Simulation summary

[G0W0@r2SCAN, plus r2SCAN's shift by spin-orbit coupling] tetragonal BiOBr (P4/nmm, tetragonal), structure relaxed with r2SCAN+rVV10: computed minimum vertical gap between the valence and conduction bands = 3.51 eV [measured: smallest direct gap = 3.0 eV (293 K, optical absorption)]
[revPBE] CsLaP4O12 (P21, monoclinic): volume = 17.5 Å³ per atom [measured: volume = 16.23 Å³/atom (293 K, diffraction)]
[B3LYP] Ba2BiFeS5 (Pnma): computed band gap = 2.70 eV [measured: band gap = 1.28 eV (orthorhombic Pnma, powder, UV-vis-NIR absorption)]
[HSE06, corrected for spin-orbit coupling] tetragonal TlInTe2 (I4/mcm): computed minimum vertical gap between the valence and conduction bands = 0.98 eV
[SCAN] celestine (SrSO4): cell length a = 8.312 angstrom, unit-cell edge length b = 5.319 angstrom, c = 6.850 angstrom [measured: a = 8.354, b = 5.346, c = 6.867 Å (diffraction, on the paper's own axes)]
[r2SCAN+U] CrF2 (P21/c, monoclinic): spin moment of chromium = 3.12 μ_B [measured: ordered moment = 3.96 μB (distorted rutile, for Cr)]
[BLYP] A15 Nb3Ge: magnetic moment per atom = 0.00 μB/atom
[r2SCAN] ceria (CeO2) (Fm-3m, cubic): cell length a = 5.438 angstrom [measured: a = 5.407 Å (298 K, diffraction)]
[HSE06] Rb3Ta2AsS11 (Cc, monoclinic): computed minimum vertical gap between the valence and conduction bands = 2.91 eV [measured: optical gap = 2.21 eV (powder, electronic absorption spectroscopy)]
[vdW-DF3-opt2] B6P (R-3m, rhombohedral): cell length a = 5.981 angstrom, c = 11.806 angstrom [measured: a = 5.984, c = 11.85 Å (rhombohedral, hexagonal axes)]
[vdW-DF2] LuRh2 Laves phase: volume = 18.7 Å³ per atom [measured: volume = 16.58 Å³/atom (diffraction)]
[B3LYP] zinc-blende InP: T_Debye = 309 K [measured: Debye temperature = 420 K (zincblende, 273 K, calorimetric)]
[PBE+D3] 1T-CrTe2 (P-3m1, trigonal) (remark: D3 may have made this false): magnetic moment per atom = 0.81 μB/atom [measured: saturation moment per atom = 0.7 μB (magnetisation)]
[BEEF-vdW] stibnite Sb2S3 (Pnma, orthorhombic): heat of formation = -0.28 eV per atom [measured: formation enthalpy = -36 kcal/mol (298 K)]
[RPBE] bismutocolumbite (BiNbO4): computed minimum vertical gap between the valence and conduction bands = 3.26 eV [measured: BiNbO4 (P-1): band gap = 3.36 eV (powder, diffuse reflectance)]
[rVV10] orthorhombic Ag2SO4 (Fddd, orthorhombic): heat of formation = -0.91 eV per atom [measured: formation enthalpy = -716 kJ/mol (298.15 K, evaluated thermochemical table)]